Simulation summary

## trigonal AlGa7S8 (P3m1, no. 156), -0.5% strain applied along the [11-20] axis
HSE06+D3(BJ) results
calculated min. direct gap: 2.839 eV
E(ε) − E(0): 0.189 meV/atom
uniaxial stress (+ tensile, − compressive): -0.586 GPa

## Cu2ZnSiS2Se2 (Fmm2)
DD-PBE0 results
calculated min. direct gap: 1.778 eV

## tetragonal Ca2CdO6W (I4/m, no. 87), at a pressure of 6 GPa
DD-PBE0 results
calculated min. direct gap: 4.801 eV

## Hf3ZrO8 (P2/m)
B3LYP results
calculated min. direct gap: 5.761 eV

## orthorhombic Al2GaNP2 (Imm2, no. 44)
PBEsol0 results
calculated min. direct gap: 2.266 eV

## ZnTiO3 (Cmc21)
DD-RSH-CAM results
calculated min. direct gap: 5.355 eV
measured: ZnTiO3 (R-3): band gap = 3.06 eV

## rhombohedral S7TeZr4 (R3m, no. 160), fixed Sn4S7Te cell
HSE results
calculated min. direct gap: 0.760 eV

## tetragonal Ga2N4SnZn (I-4, no. 82)
TM results
calculated min. direct gap: 0.729 eV

## tetragonal MgS4Zn3 (P-4m2, no. 115), fixed CdZn3S4 cell
GGA-PBEsol results
calculated min. direct gap: 2.194 eV
measured: Zn0.75Mg0.25S (alloy, P63mc): band gap = 3.95 eV (film, 300 K, optical transmission)

## AsNO (P-4), on the lattice of PNO
sX-LDA results
calculated min. direct gap: 3.658 eV

## tetragonal BaMgO2 (P4/nmm, no. 129)
LDA results
calculated min. direct gap: 2.948 eV

## BaAu2P4 (Fddd), +1% biaxial strain in the (010) plane
N12 results
calculated min. direct gap: 0.678 eV